First-principles data

| compound | symmetry | case | theory | remark | result | observed |
|---|---|---|---|---|---|---|
| Ti4Mo2AlSn | R-3m, No. 166 | - | SevenNet-l3i5 (machine-learned potential) | without LO-TO splitting | top zone-centre optical mode 368 cm⁻¹ | - |
| Hf5Ge3 | P63/mcm | - | DFT-r2SCAN | - | lattice parameter along the a axis 7.943 Å; cell length c 5.524 Å; D_calc 12.22 g/cm³; average nearest-neighbor distance ⟨dNN⟩ 2.728 Å; shortest Hf–neighbor distance in the first coordination shell 2.717 Å; longest Hf–neighbour distance in the first coordination sphere 3.480 Å | a = 7.941, c = 5.542 Å (D8_8) |
| WTe2 | - | two-dimensional crystal | DFT-PBE | - | IP 4.69 eV | - |
| HfZr4C2O3 | R-3m, No. 166 | - | SevenNet-0 (machine-learned potential) | - | compression modulus 198 GPa | - |
| berlinite AlPO4 | P3221 | at 20 GPa | DFT-HSE06 | - | theoretical min. direct gap 8.355 eV | - |
| SrBiO2Br | Cmcm, No. 63 | - | PET-OMat-S+D3(BJ) (machine-learned potential) | - | volume 21.0 Å³/atom | volume 20.88 Å³/atom (diffraction) |
| RbLaGe2O6 | P4/mmm | on the lattice of RbLaSn2O6 | DFT-PBEsol | - | electronic density of states near the Fermi level (within about 0.2 eV) 0.092 states/eV per atom | - |
| InGa3Se2S2 | P3m1, No. 156 | - | optB88-vdW | - | theoretical min. direct gap 0.655 eV | - |
| Ca2Co7P4 | Pmn21, No. 31 | - | DFT-PBE | - | volume 13.1 Å³/atom | - |
| Cd3Ga2SnO8 | Cm, No. 8 | -2% equibiaxial strain in (100) | DFT-PBE | doubtful | mh* (harmonic average over directions) 1.606 m0 | - |
| Ni2AuIn3 | Cccm | - | DFT-r2SCAN | - | theoretical energy gap 0.00 eV | - |
| BaS3 | P-421m | - | DFT-PBEsol | - | static εr 12.7 | - |
| Pb2ZrTiO6 | Pmm2, No. 25 | - | DFT-r2SCAN | doubtful: it includes the strain energy of another functional's geometry | formation energy -2.68 eV atom⁻¹ | - |
| PbB2GeO6 | R-3, No. 148 | - | DFT-PBEsol | - | compression modulus 133 GPa | - |
| Bi2Te3-type In2Te3 | - | -1.2% equibiaxial strain in (0001) | PBE+D3(BJ) | - | volume 29.6 Å³/atom | unstrained In2Te3 (F-43m): volume 35.18 Å³/atom (diffraction) |
| InGe2TaTe8 | Cm, No. 8 | +1.5% [010] uniaxial strain | PBE+D3(BJ) | - | electronic density of states near the Fermi level (within about 0.4 eV) 0.320 states/eV per atom; total energy per atom referenced to zero strain 0.988 meV/atom; σ (uniaxial, tension positive) 0.828 GPa | - |
| diamond cubic Sn | - | - | CHGNet 0.3.0 (machine-learned potential) | - | second-order elastic constant C11 38.17 GPa; second-order elastic constant C12 44.78 GPa; second-order elastic constant C44 -9.73 GPa | C11 69 GPa (gray tin, 300 K), C12 29 GPa (diamond), C44 36.2 GPa (gray tin, 300 K) |
| Sn3ZnO4 | - | two-dimensional crystal, in-plane strain: +4.5%, biaxial | DFT-PBE | - | CBM effective mass 0.49 m0 | - |
| PtNi3GeSi3 | Pm, No. 6 | [010] axis strained by +2.4%, remaining dimensions unchanged | DFT-PBEsol | - | average nearest-neighbor distance ⟨dNN⟩ 2.329 Å; shortest Pt–neighbor distance in the first coordination shell 2.372 Å; longest Pt–neighbour distance in the first coordination sphere 2.786 Å | - |
| cubic GeTe | Fm-3m | - | rev-vdW-DF2 | - | VRH Poisson's ratio 0.175; polycrystalline longitudinal sound velocity 4.107 km/s; transverse sound velocity vt of the polycrystalline aggregate 2.577 km/s; θD from the mean sound velocity 278.1 K | GeTe (R3m): Poisson's ratio 0.27 (resonant ultrasound spectroscopy at room temperature), longitudinal speed of sound 3.3 km/s (polycrystal, resonant ultrasound spectroscopy), transverse speed of sound 1.8 km/s (polycrystal, resonant ultrasound spectroscopy); GeTe (trigonal, distorted NaCl, R3m): Debye temperature 205 K (calorimetric, three-dimensional Debye fit, 50 K to room temperature) |
| LiPbN | P42/mmc, No. 131 | - | DFT-PBE | - | lattice parameter along the a axis 3.860 Å; cell length c 6.975 Å; D_calc 7.292 g/cm³; average nearest-neighbor distance ⟨dNN⟩ 2.154 Å; shortest Pb–neighbor distance in the first coordination shell 2.601 Å; longest Pb–neighbour distance in the first coordination sphere 2.601 Å | - |
| LaAl2C | P6222, No. 180 | - | DFT-PBE | - | electronic density of states near the Fermi level (within about 0.4 eV) 0.421 states/eV per atom | - |
| CaSrHf2O6 | Amm2 | - | DFT (LDA) | doubtful | mh* (harmonic average over directions) 1.702 m0 | - |
| CO2 | Ima2, No. 46 | +1% equibiaxial strain in (010) | PBE+D3(BJ) | - | total energy per atom referenced to zero strain 1.809 meV/atom; mean in-plane stress σ∥ (positive = tensile) 3.130 GPa | - |